DFT results

Crystal	Symmetry	System	measured	Method	Remark	Result
monoclinic HfO2	P21/c	Si on Hf's site next to interstitial O, charge +1, spin 1/2, about C1 symmetry, nucleus: Hf with 7 O at 2.05 to 2.21 Å, 2.98 Å from the atom with the most spin	-	hybrid DFT (HSE06)	the isotropic part lacks core polarization	¹⁷⁷Hf Fermi contact hyperfine interaction 7.37 MHz; ¹⁷⁷Hf anisotropic hyperfine parameter b (A∥ = a + 2b) 1.70 MHz
scandium trialuminide	Pm-3m	Co diffusing by the vacancy mechanism, Al-site substitutional–vacancy pair, vacancy also on the Al site	-	optB86b-vdW on r2SCAN geometries	-	magnetic moment of Co at the transition state 0.35 μ_B
Si4O5N2 on Si(001)	-	Si atom (bonded to 2 O at 1.65 to 1.68 Å and 2 Si at 2.42 to 2.61 Å; 2.5 Å from the defect's centre; 0.1 Å into the Si from the interface) at a Si vacancy (charge -1; spin moment 1 μB; 1.8 Å into the Si from the interface) in a stack	-	PBEsol ΔSCF on HSE06 geometries	atoms' shifts narrowly missed their lab check; one small model of the interface; the frozen core made Si's shifts 12% too large in test molecules	initial-state contribution to the Si 2p core-level shift relative to the same atom without the defect 0.24 eV; final-state contribution to the Si 2p core-level shift relative to the same atom without the defect -0.06 eV
aqueous Si-O scission with HF as the etching species (Si(OH)F2-OSi(OH)3 cluster for SiO2)	-	3 additional explicit water molecules, 1 M etchant, associative pathway, not the lowest path found	-	LC-ωPBE-D3(BJ)/SMD//B3LYP-D4	this method missed its lab check	maximum Gibbs energy rise from the reactants or any minimum to a later transition state at 25 °C 38.2 kJ mol⁻¹
amorphous In-Ga-Zn oxide (In:Ga:Zn = 4:2:3)	-	H atom (neighbours Zn at 1.65 Å (which has 3 O), Ga at 1.85 Å (3 O); nearest O at 2.50 and 2.54 Å) at an O vacancy holding one H (charge -1; as H on metal; the missing O was bonded to 1 In, 1 Ga and 1 Zn; nearest metals Ga at 1.4 Å, In at 1.8 Å, Zn at 2.2 Å, In at 3.2 Å and Zn at 3.3 Å)	-	HSE06 on r2SCAN geometries	such values missed their lab check, which had only other elements; a learned potential made the glass; it may ionize in a larger cell; metals trap two of the electrons, and in HSE06 such forms are almost never as stable as charge +1	²H QCC (C_Q) 0.055 MHz; electric-field-gradient (EFG) asymmetry η 0.57
gaseous c-C3F6	-	name: hexafluorocyclopropane	-	ωB97M-V//ωB97X-D3(BJ)	-	IP_vert 12.07 eV; AEA 0.24 eV
gaseous ZnH(SMe)⁺	-	doublet, cation of: hydrido(methanethiolato)zinc	-	ωB97X-D3(BJ)	-	Zn–H distance (center to ligand) 1.512 Å; d(Zn–S) 2.314 Å; bond angle ∠(H–Zn–S) 179 degrees
the reaction POF3* → PF3* + O* on Rh(111)	-	-	-	optB88-vdW//rev-vdW-DF2	the same calculation in rev-vdW-DF2 missed its lab check	reaction barrier measured from the adsorbed reactant 0.10 eV; transition-state energy referenced to the vapor-phase reactant -0.41 eV
t-phase Hf0.5Zr0.5O2 (space group P42/nmc) with 12.5 cation% In and 12.5 cation% Ta	-	stress-free, Hf12Zr12In4Ta4O64 SQS supercell, one configuration	-	DFT (r2SCAN)	not checked against measurements; the tetragonal cell is distorted, and is tetragonal only on average	mean optical dielectric constant 4.84
HBr adsorbed on OH-terminated 4H-SiC(0001), with one OH on each top Si atom	-	adsorbed as the whole molecule, 1.02 per square nanometre	-	r2SCAN+rVV10	an idealized termination	adsorbate charge state from Bader charge analysis (net charge, electron gain negative) -0.03 e; vacuum level shift ΔE_vac due to adsorption 0.50 eV
the gas-phase dissociation Mo(vinyl)F5 → Mo(vinyl)F4 + F	-	-	-	ωB97M-V//ωB97X-D3(BJ)	not checked against measurements	ΔE_diss(0 K) 2.99 eV
perovskite SrHfO3	-	(111) film at -2% biaxial strain, space group P21/c, pseudocubic axes a ≤ b ≤ c	-	PBEsol on r2SCAN+rVV10 geometries	not checked against measurements	a-axis Born effective charge averaged over the Sr atoms 2.47 e; site-averaged b-axis Born effective charge of strontium 2.52 e; average dynamical effective charge of strontium in the c direction 2.52 e; a-axis Born effective charge averaged over the Hf atoms 5.75 e; site-averaged b-axis Born effective charge of hafnium 5.71 e; average dynamical effective charge of hafnium in the c direction 5.71 e
free pair of neutral arsenic and silver atoms	-	lowest electronic state found, unrestricted calculation	-	scalar-relativistic r2SCAN	-	number of spin-up minus spin-down electrons with the atoms 0.9 Å apart 0.00; number of spin-up minus spin-down electrons with the atoms 1 Å apart 2; number of spin-up minus spin-down electrons with the atoms 1.1 Å apart 2; number of spin-up minus spin-down electrons with the atoms 1.2 Å apart 2; number of spin-up minus spin-down electrons with the atoms 1.3 Å apart 2; number of spin-up minus spin-down electrons with the atoms 1.4 Å apart 2
wurtzite GaN co-doped with Zn on 4.17% of cation sites and O on 4.17% of anion sites	-	stress-free, Ga46Zn2N46O2 SQS supercell, one configuration	-	hybrid DFT (HSE06)	not checked against measurements	cell length a 3.189 Å; cell length c 5.181 Å
bare Cu2O(111)	-	ordered monolayer of the alcohol C8H18O (R-OH → RO* + H*, R = octyl, H* on a surface anion)	-	rev-vdW-DF2	this kind of calculation missed its lab check; a non-stoichiometric surface may be more stable; at one density or more, not every molecule is bonded to the surface; at one density or more, protons moved, so the layer isn't quite the equation's product; at one density or more, includes a rearrangement of the surface	coverage Γ with the lowest energy per adsorbed molecule (3.23 or 4.84) 3.23 molecules/nm²
t-phase HfO2 (space group P42/nmc) with 12.5 cation% Ga and 12.5 cation% Nb	-	stress-free, Hf24Ga4Nb4O64 SQS supercell, one configuration	-	r2SCAN+rVV10	the tetragonal cell is distorted, and is tetragonal only on average	theoretical density 9.361 g cm⁻³
the gas-phase dissociative electron attachment e⁻ + AsFBr → AsBr⁻ + F	-	-	-	ωB97M-V//ωB97X-D3(BJ)	not checked against measurements	thermochemical reaction threshold ΔE(0 K) 2.93 eV
gaseous InMe2Cl⁺	-	doublet, cation of: chlorodimethylindium	-	ωB97X-D3(BJ)	-	shortest center-to-ligand In-C distance 2.098 Å; maximum In–C distance (central atom to ligand) 2.515 Å; d(In–Cl) 2.239 Å; ∠C–In–C 104 degrees; smallest carbon–indium–chlorine angle 96 degrees; max. bond angle C-In-Cl 160 degrees
Y-doped wurtzite Ga0.75Sc0.25N with Y on 8.33% of cation sites	-	cell relaxed to zero stress, single Ga32Sc12Y4N48 SQS, all units switched together via the layered hexagonal phase	-	DFT-LDA	the same calculation in r2SCAN+rVV10 missed its lab check; real films switch at far lower fields	forward intrinsic coercive field (maximum-slope estimate from the switching path) 20.0 MV/cm; E_c,int from the path's maximum slope, backward direction 19.3 MV/cm
breaking of the Si–O bond by aqueous HF plus H3O⁺ in a SiF3-OSi(NH2)3 cluster representing silicon oxynitride	-	3 additional explicit water molecules, 1 M preassociated etchant, associative pathway	-	ωB97M-V/C-PCM//B3LYP-D4	this method missed its lab check; in ωB97M-V/SMD it lies below a neighboring minimum, so is no barrier from that side	TS3 free energy referenced to the free reactants (H transfer, 25 °C) -45.7 kJ mol⁻¹
post-reaction complex in the gas-phase reaction of Si(OCH3)3(CH2CH2CH3) with Si(NH2)4 to give Si(NH2)(OCH3)2(CH2CH2CH3) and Si(NH2)3(OCH3)	-	singlet; second reactant: a molecular model of an amino group; surface modeled: silicon nitride	-	r2SCAN-D4//ωB97X-D3(BJ)	not checked against measurements	relative enthalpy ΔH at 298 K (isolated reactants taken as zero) -35.3 kJ mol⁻¹
HfZrO4	Pc	C on O's site next to a vacancy of O, polar orthorhombic phase, Hf and Zr in alternate (001) planes, charge +1, spin 1/2, on the O site with 2 Hf and 2 Zr at a mean 2.19 Å and the O site with 2 Hf and 2 Zr at a mean 2.19 Å, about C1 symmetry, nucleus: C with 2 Hf at 2.15 to 2.19 Å and 2 Zr at 2.32 to 2.45 Å, part of the defect and with the most spin	-	hybrid DFT (HSE06)	this charge is never the stable one	¹³C Fermi contact term a 37.9 MHz; axial component b of the carbon-13 hyperfine tensor (A∥ = a + 2b) 57.2 MHz; Voronoi spin population of the atom 0.690 electrons; l = 0 projected spin population in the atom's PAW sphere 0.017 electrons; atomic p spin population ρ_p (PAW sphere) 0.334 electrons
calcium germanide (Ca5Ge3)	I4/mcm	-	a = 7.716, c = 14.885 Å (diffraction)	DFT (r2SCAN)	the structure isn't fully relaxed	cell length a 7.691 Å; cell length c 14.803 Å
W_Si at the (011) twin boundary in C54 TiSi2	-	one solute per 1.13 nm² of boundary, lattice parameters ordered a < b < c	-	RPBE	not checked against measurements	Rice-Wang change in cleavage work per impurity atom (negative when embrittling), impurity at its minimum-energy site on either cleaved surface -0.59 eV
silicon	Fd-3m	Pb replacing Si at the coherent twin interface with (111) twin plane, in the q = 0 charge state	-	r2SCAN (VASP)	not checked against measurements	segregation energy at the site closest to the fault plane (negative = bound) -0.077 eV; Δγ per 1% of sites (dilute random solution estimate) -0.6 mJ/m²
(2,4-dimethylpentadienyl)(ethylcyclopentadienyl)ruthenium adsorbed on Ru(0001), with a full layer of H in fcc hollows	-	coverage 0.99 per nm², intact	-	rev-vdW-DF2	not checked against measurements	adsorption energy (negative if bound) -0.82 eV
Ga vacancy near the interface of Al2O3 on GaN(0001)	-	GaN side of interface 1, the Ga-face (0001) of GaN facing Al2O3, 0.8 Å in, 3 N and 1 O neighbours	-	hybrid DFT (HSE06)	one site in one model; the defect moves or rebonds away from this site	net spin moment, q = +1 2 μ_B; R_min(N-N) across the vacancy (charge +1) 1.33 Å; largest Hirshfeld-projected spin on any one atom, an N atom, charge state +1 1.33 μ_B
gas-phase dissociative ionization e⁻ + TeHEt → TeH + C2H5⁺ + 2 e⁻	-	-	-	B2GP-PLYP-D3(BJ)//ωB97X-D3(BJ)	not checked against measurements	thermochemical reaction threshold ΔE(0 K) 10.17 eV
molybdenum monocarbide	P-6m2	-	-	PBEsol on r2SCAN geometries	-	formation energy (against diamond) -0.22 eV per atom
the gas-phase dissociative electron attachment e⁻ + Rh(acac)(chd) → Rh(acac)⁻ + chd	-	acac: acetylacetonato, chd: 1,3-cyclohexadiene	-	ωB97M-V//ωB97X-D3(BJ)	not checked against measurements; a ground state's spin is unsure; spin-contaminated	thermochemical reaction threshold ΔE(0 K) 2.41 eV
hydroxylated MgO(111) substrate with 13.1 × 10¹⁴ bridging OH groups/cm²	-	surface O atom (bonded to H and 3 Mg, and to Hf of the adsorbate; 0.2 Å above the adsorbate-free surface's top heavy atom; one of 2 alike) beside the adsorbed product of the step O-H* + HfCl4 → O-HfCl3* + HCl, coverage 1.09 × 10¹⁴ cm⁻²	-	r2SCAN ΔSCF on r2SCAN+rVV10 geometries	its lab check passed, but had no case like this; the product may have lower forms	BE(O 1s) relative to E_vac of the surface prior to adsorption (single-line experimental calibration) 534.67 eV; O 1s CLS relative to the substrate component 2.44 eV; O 1s BE shift from the substrate line (initial-state part only) 2.06 eV; final-state component of the O 1s CLS (referenced to the substrate line) 0.38 eV
reaction CHCCHCHC* → CCHCHC* + CH* on Mo/Si-terminated tetragonal MoSi2(110)	-	-	-	r2SCAN+rVV10//rev-vdW-DF2	not checked against measurements	reaction energy with each species adsorbed separately -0.91 eV